Calculated properties

Na3Co2O5 (C2) by r2SCAN+U => calculated least direct gap 1.19 eV
α-cobalt sulphate by r2SCAN+U => energy of formation -1.55 eV/atom; vs expt.: formation enthalpy = -888 kJ/mol (powder, 298.15 K, calorimetry)